Calculated properties

* Li3Ho2GdPb3 [Imm2]: PBE+U volume 24 Å^3/atom
* GaAl$_2$Sb$_3$ [Cm]: PET-MAD-S 1.6 (machine-learned potential) volume 29 Å^3/atom
* MgZnTe$_2$ [R3m], pressurized to 1.5 GPa: PET-MAD-S 1.6 (machine-learned potential) volume 30 Å^3/atom
* SrCoMn$_2$O$_6$ [C2/m]: PBE+U volume 11 Å^3/atom
* Ti [Fm$\bar{3}$m]: CHGNet 0.3.0 (machine-learned potential) volume 17 Å^3/atom; vs experimental value: Ti (P63/mmc): volume = 17.66 Å³/atom (diffraction)
* TaWO4 [Pmmm]: PBEsol volume 11 Å^3/atom
* delta-MoN [P6$_3$mc], uniaxial strain ε = +1.5% along [0001]: PET-MAD-S 1.6 (machine-learned potential) volume 10 Å^3/atom; vs experimental value: unstrained MoN (P63mc): volume = 10.01 Å³/atom (diffraction)
* GeSi$_2$O$_6$ [C2], uniaxial strain ε = +1.5% along [010]: LDA volume 12 Å^3/atom